{"formula": "In4GaP4As", "sg": "Imm2", "case": "(010) surface, 4.1 Å film", "xc": "HSE", "remark": "doubtful: it includes the strain energy of another functional's geometry", "surface energy γ [J/m^2]": 0.5}
{"formula": "trigonal HfMo2O8", "sg": "P-3m1, trigonal", "xc": "MS0", "calculated VBM–CBM gap [eV]": 3.6}
{"formula": "cubic IrCoCuSi", "sg": "F-43m, cubic", "case": "Pd substitutional on Cu (Pd_Cu), on 1 of 8 sublattice sites", "xc": "GGA-PBEsol", "electronic DOS in a window of about ±0.4 eV centered on the Fermi energy [states/eV per atom]": 0.791}
{"formula": "WZ InAs", "xc": "LC-ωPBE", "calculated largest Eg near the Fermi energy [eV]": 5.367, "calculated E_LUMO − E_HOMO [eV]": 5.367, "lab value": "InAs (wurtzite, P63mc): band gap = 0.48 eV (nanostructure, 10 K, polarized photocurrent spectroscopy)"}
{"formula": "orthorhombic CaMg2CdTeSe3", "sg": "Immm, orthorhombic", "xc": "HSE", "hole effective mass (harmonic mean over directions) [mₑ]": 0.488}
{"formula": "cubic Fe5Al3", "sg": "Im-3m, cubic", "case": "Ga substitutional on Al (Ga_Al), on 1 of 12 sublattice sites", "xc": "GGA-PBEsol", "electronic DOS in a window of about ±0.4 eV centered on the Fermi energy [states/eV per atom]": 1.020, "spin polarization near the Fermi level [%]": -27.79, "total spin moment ms of the cell [μB]": 17.41, "maximum local spin moment [μB]": 2.171}
{"formula": "Na2TlAs", "sg": "P21/m", "case": "Li substituting for Na (next to 4 As, 5 Na and 3 Tl), 1 in 24", "xc": "SOGGA", "calculated E_LUMO − E_HOMO [eV]": 0.133}
{"formula": "tetragonal NbN", "sg": "I41md, tetragonal", "case": "(110) slab, film thickness 5.1 Å", "xc": "GGA-PBEsol", "surface energy γ [J/m^2]": 3.1}
{"formula": "tetragonal InGa2AlSb4", "sg": "P-42m, tetragonal", "case": "neutral In vacancy (V_In), cell size N_atoms = 32", "xc": "r²SCAN", "calculated largest Eg near the Fermi energy [eV]": 0.349, "calculated E_LUMO − E_HOMO [eV]": 0.000}
{"formula": "NaInSi2O6 pyroxene", "case": "(001) slab, film thickness 10.3 Å", "xc": "HISS", "CBM depth below vacuum [eV]": 3.5}
{"formula": "CdI2-type CaI2", "case": "atomically thin sheet, 2 layers thick", "xc": "HSE12", "calculated VBM–CBM gap [eV]": 5.3, "lab value": "bulk CaI2 (P-3m1): band gap = 6.0 eV"}
{"formula": "orthorhombic Ba2Ag3GaAl4", "sg": "C222, orthorhombic", "case": "Sr substitutional on Ba (Sr_Ba), on 1 of 6 sublattice sites", "xc": "r²SCAN", "a-axis length [Å]": 6.433, "b lattice parameter [Å]": 6.469, "c lattice constant [Å]": 11.14, "average nearest-neighbor distance at the 16-coordinate dopant site [Å]": 3.518, "ΔV_atom/V_atom [%]": -1.218}
{"formula": "triclinic CuAg3Ge2S6", "sg": "P1, triclinic", "xc": "r²SCAN", "density ρ [g/cm³]": 4.757, "average nearest-neighbor distance [Å]": 2.291, "a-axis length [Å]": 6.523, "b lattice parameter [Å]": 6.674, "c lattice constant [Å]": 6.862, "average distance from Cu to its 4 nearest neighbors [Å]": 2.301}
{"formula": "tetragonal Rh2CoAl4", "sg": "P4/mmm, tetragonal", "xc": "TASK", "electronic DOS in a window of about ±0.4 eV centered on the Fermi energy [states/eV per atom]": 0.406}
{"formula": "tetragonal MgLaRhSi2", "sg": "I-4m2, tetragonal", "xc": "PET-OMat-S (machine-learned potential)", "bulk modulus [GPa]": 102}
{"formula": "CdZn3S2Te2", "sg": "Cm", "case": "Ag substituting for Zn (site 6 of 6), 1 in 12", "xc": "r²SCAN", "calculated largest Eg near the Fermi energy [eV]": 0.760, "calculated E_LUMO − E_HOMO [eV]": 0.000}
{"formula": "La2PdZn", "sg": "P21/m", "case": "(100) surface, 11.1 Å film", "xc": "GGA-PBEsol", "work function Φ [eV]": 2.7}
{"formula": "orthorhombic GeS2", "sg": "Fdd2, orthorhombic", "case": "Si substitutional on Ge (Si_Ge) (site 1 of 2), on 1 of 12 sublattice sites", "xc": "r²SCAN", "substitutional energy [eV]": -1.0}
{"formula": "tetragonal Cs3CdH5", "sg": "I4/mcm, tetragonal", "xc": "LDA", "calculated largest Eg near the Fermi energy [eV]": 2.388, "calculated E_LUMO − E_HOMO [eV]": 2.388}
{"formula": "Ga2AlP3", "sg": "Cc", "case": "(010) surface, 5.8 Å film", "xc": "HSE", "surface energy γ [J/m^2]": 1.0}
{"formula": "tetragonal TiWN", "sg": "I41md, tetragonal", "case": "(110) slab, film thickness 4.5 Å", "xc": "r2SCAN+SOC", "work function Φ [eV]": 3.7}
{"formula": "tetragonal Ru4Ir4Ni", "sg": "I4/mmm, tetragonal", "case": "(001) slab, film thickness 5.6 Å", "xc": "HSE", "remark": "doubtful: it includes the strain energy of another functional's geometry", "surface energy γ [J/m^2]": 3.4}
{"formula": "orthorhombic SrMg2Ti2O7", "sg": "Imm2, orthorhombic", "case": "neutral Ti vacancy (V_Ti), cell size N_atoms = 24", "xc": "DD-r2SCANH", "calculated largest Eg near the Fermi energy [eV]": 1.375, "calculated E_LUMO − E_HOMO [eV]": 0.000, "total spin moment ms of the cell [μB]": 4, "maximum local spin moment [μB]": 0.817}
{"formula": "MgBiS2Br", "case": "(100) film, about 13 Å thick (on the ordered crystal's own axes), with La for the outermost Bi", "xc": "GGA-PBEsol", "calculated VBM–CBM gap [eV]": 1.7}
{"formula": "L12-ordered CrPt3", "case": "Ge substitutional on Pt (Ge_Pt), x_Ge = 16.7%", "xc": "LDA", "electronic DOS in a window of about ±0.4 eV centered on the Fermi energy [states/eV per atom]": 0.850, "spin polarization near the Fermi level [%]": 39.60, "total spin moment ms of the cell [μB]": 6.282, "maximum local spin moment [μB]": 2.775}
{"formula": "Ta3AlC2", "sg": "P63/mmc", "case": "Hg substituting for Al, 12.5% Hg", "xc": "r2SCAN+SOC", "electronic DOS in a window of about ±0.4 eV centered on the Fermi energy [states/eV per atom]": 0.247}
{"formula": "rhombohedral Al3Ga3PAs5", "sg": "R3, rhombohedral", "xc": "GGA-PBEsol", "energy at which optical absorption first reaches 10 per micrometre [eV]": 2.288, "reflectance at 589 nm [%]": 36.65, "RI at 589 nm": 4.049, "k (589 nm)": 0.272, "RI at 193 nm": 1.122, "k (193 nm)": 2.623}
{"formula": "trigonal LiGaPb2O6", "sg": "P-31m, trigonal", "xc": "MACE-MPA-0 (machine-learned potential)", "G_VRH [GPa]": 54.45, "VRH-averaged elastic modulus E [GPa]": 143.3, "C11 [GPa]": 228.9, "C12 [GPa]": 114.2, "C13 [GPa]": 69.29, "C33 [GPa]": 211.8}
{"formula": "2H-BaNiO3", "case": "Mo substitutional on Ni (Mo_Ni), x_Mo = 25%", "xc": "AM05", "total spin moment ms of the cell [μB]": 1.998, "maximum local spin moment [μB]": 1.318}
{"formula": "W2Mo2STe7", "sg": "P3m1", "case": "neutral Te vacancy (site 6 of 7), 36-atom cell, from the pure elements", "xc": "r2SCAN+rVV10", "remark": "doubtful: a reported test of magnetic order or of stability may not show what is said of it", "formation energy E_f [eV]": 2.0}
{"formula": "cubic Sr2FeNiO6", "sg": "Fm-3m, cubic", "case": "neutral Fe on the Ni site (Fe_Ni), cell size N_atoms = 40", "xc": "HSE", "maximum local spin moment [μB]": 3.351}
{"formula": "CoPt3", "case": "thin (111)-oriented layer, with a thickness of about 11 Å", "xc": "r²SCAN", "work function Φ [eV]": 5.3}